HSE06 run on NbVO5 (P21/m) finished: calculated smallest direct gap = 3.827 eV
HSE06 run on Sn3Ge3N8 (Imm2) finished: bulk modulus = 218 GPa
rVV10 run on trigonal W3NbS3Se5 (P3m1, trigonal), Cl substituting for S (site 1 of 3), 1 in 9 finished: substitution energy = 0.9 eV
r²SCAN+D3(BJ) run on tetragonal Cu2Ca3O4Br2 (I4/mmm, tetragonal) finished: density of states within about 0.4 eV of the Fermi level = 0.141 states/eV per atom
HSE06 run on trigonal potassium bismuth sulfide(10-10) surface (P-3m1, trigonal), 10.5 Å film finished: calculated smallest direct gap = 2.528 eV; vs measured: bulk KBiS2 (alloy, Fm-3m): band gap = 1.23 eV (diffuse reflectance)
r²SCAN-L run on tetragonal RhNbZr2 (P4/mmm, tetragonal), Ir substituting for Rh, 1 in 8 (remark: doubtful: it includes the strain energy of another functional's geometry) finished: substitution energy = -0.3 eV
LDA run on rhombohedral BiKSTe (R3m, rhombohedral) finished: calculated band gap = 1.3 eV
PBEsol run on monoclinic NbTa11 (C2/m, monoclinic) finished: density of states within about 0.4 eV of the Fermi level = 1.307 states/eV per atom
PBEsol run on GaInAs2 (Pmc21), (110) surface, 7.2 Å film finished: calculated smallest direct gap = 0.968 eV; vs measured: bulk Ga0.5In0.5As (alloy, F-43m): band gap = 0.81 eV
LDA run on tetragonal Bi2SnBa2(1 0 0) surface (P4/mbm, tetragonal), 21.0 Å film (remark: doubtful: it includes the strain energy of another functional's geometry) finished: surface energy = 0.5 J/m²
PBEsol run on trigonal NiPdCo4 (P3m1, trigonal) finished: bulk modulus = 231 GPa
PBEsol run on monoclinic ZnLiNaSe2(1 1 0) surface (C2/m, monoclinic), 11.4 Å film finished: ionization energy = 5.1 eV
r2SCAN run on GaInO3 II, Co substituting for Ga, 1 in 8 finished: substitution energy = 3.0 eV
r2SCAN run on tetragonal Cu3AgRh2 (P4/mmm, tetragonal) finished: magnetic moment = 0.3 μB per atom
PET-OMat-S (machine-learned potential) run on Zn2SnSiAs4 (P1) finished: volume = 24 Å³ per atom
HSE06 run on hexagonal LaC8(10-10) surface (P6/mmm, hexagonal), 8.6 Å film (remark: doubtful: it includes the strain energy of another functional's geometry) finished: surface energy = 2.3 J/m²
LDA run on tetragonal Ni2MoSi2 (P4/mbm, tetragonal), Sb substituting for Si, 1 in 12 (remark: doubtful: it includes the strain energy of another functional's geometry) finished: substitution energy = 2.7 eV
r²SCAN+rVV10 run on triclinic HFeO2 (P1, triclinic), Zn substituting for Fe (site 2 of 2), 1 in 16 (remark: doubtful) finished: net spin moment of the cell = 4 μB
r2SCAN run on cubic ZnCoIrHf (F-43m, cubic) finished: density of states within about 0.4 eV of the Fermi level = 0.317 states/eV per atom
HSE06 run on monoclinic Cd2Pb5Se2Te5 (Cm, monoclinic), S substituting for Te (site 4 of 5), 1 in 15 finished: calculated widest gap near the Fermi level = 0.899 eV, calculated gap between filled and empty levels = 0.899 eV
r²SCAN+rVV10+SOC run on orthorhombic HgCdMgS3 (Imm2, orthorhombic) (remark: doubtful: it includes the strain energy of another functional's geometry) finished: formation energy = -0.9 eV per atom
PBEsol run on BiF3 (Cmcm), (110) surface, 13.7 Å film finished: electron affinity = 2.8 eV
r2SCAN run on Sn4GeSe5 (I4) finished: lowest optical phonon at the zone centre (negative if imaginary) = -42.44 cm⁻¹
r2SCAN run on orthorhombic CN (Pnnm, orthorhombic), B substituting for C, 1 in 16 finished: lattice constant a = 3.968 Å, lattice constant b = 5.296 Å, lattice constant c = 2.372 Å, mean distance from the doped site to its 4 nearest neighbours = 1.539 Å, change in volume per atom = 1.335 %